{"compound": "monoclinic CrFeTe₅", "space_group": "P2₁/c", "method": "r2SCAN+rVV10", "maximum local magnetic moment [μ_B]": 3.24, "E(lowest non-FM order) − E(FM) [meV per magnetic atom]": -46}
{"compound": "triclinic FeO₆Se₂Sn", "space_group": "P1", "method": "r2SCAN+U+rVV10", "maximum local magnetic moment [μ_B]": 3.92, "J_s [T]": 0.00, "E(lowest non-FM order) − E(FM) [meV per magnetic atom]": -133}
{"compound": "orthorhombic LaMnO₇OsTh", "space_group": "Imm2", "method": "r2SCAN+U", "maximum local magnetic moment [μ_B]": 4.22, "J_s [T]": 0.00, "E(lowest non-FM order) − E(FM) [meV per magnetic atom]": -129}
{"compound": "cubic GeMn₃Rh₄", "space_group": "Im-3m", "method": "r2SCAN+rVV10", "maximum local magnetic moment [μ_B]": 3.81, "J_s [T]": 1.41, "absolute DOS spin polarization at E_F [%]": 54, "E(lowest non-FM order) − E(FM) [meV per magnetic atom]": 44}
{"compound": "orthorhombic CoNbP", "space_group": "Pnma", "method": "r²SCAN", "maximum local magnetic moment [μ_B]": 0.74, "J_s [T]": 0.23, "absolute DOS spin polarization at E_F [%]": 17, "E(lowest non-FM order) − E(FM) [meV per magnetic atom]": 19}
{"compound": "triclinic AlCO₄", "space_group": "P-1", "method": "r2SCAN+rVV10", "remark": "the magnetic order is undecided", "maximum local magnetic moment [μ_B]": 0.56, "J_s [T]": 0.09, "E(lowest non-FM order) − E(FM) [meV per magnetic atom]": 0.0}
{"compound": "orthorhombic MgO₆Os₂", "space_group": "Pnn2", "method": "HSE", "maximum local magnetic moment [μ_B]": 1.46, "J_s [T]": 0.68}
{"compound": "Ca3Co2O5", "space_group": "C2", "method": "r2SCAN+U", "maximum local magnetic moment [μ_B]": 2.41, "J_s [T]": 0.00, "E(lowest non-FM order) − E(FM) [meV per magnetic atom]": -83}
{"compound": "tetragonal CrO₆OsSr₂", "space_group": "P4/mcc", "lab value": "CrO6OsSr2 (R-3): ordered moment 2.03 μB (for Cr, give or take 0.3, at 2 K, by neutron diffraction, on a powder); CrO6OsSr2 (R-3): saturation moment per atom 0.022 μB (polycrystal, 4.5 K, vibrating-sample magnetometry up to 35 T)", "method": "r2SCAN+U", "maximum local magnetic moment [μ_B]": 2.30, "J_s [T]": 0.00, "E(lowest non-FM order) − E(FM) [meV per magnetic atom]": -244}
{"compound": "B2 cobalt monoaluminide", "method": "r²SCAN", "maximum local magnetic moment [μ_B]": 0.59, "J_s [T]": 0.00, "absolute DOS spin polarization at E_F [%]": 0.00, "E(lowest non-FM order) − E(FM) [meV per magnetic atom]": -21}
{"compound": "triclinic cupric arsenate (Cu₃(AsO₄)₂)", "space_group": "P-1", "method": "r2SCAN+U", "maximum local magnetic moment [μ_B]": 0.74, "J_s [T]": 0.00, "E(lowest non-FM order) − E(FM) [meV per magnetic atom]": -13}
{"compound": "trigonal AlN₅Ni₂Zr₂", "space_group": "P3m1", "method": "r²SCAN", "remark": "the magnetic order is undecided", "maximum local magnetic moment [μ_B]": 1.30, "J_s [T]": 0.00, "E(lowest non-FM order) − E(FM) [meV per magnetic atom]": -3}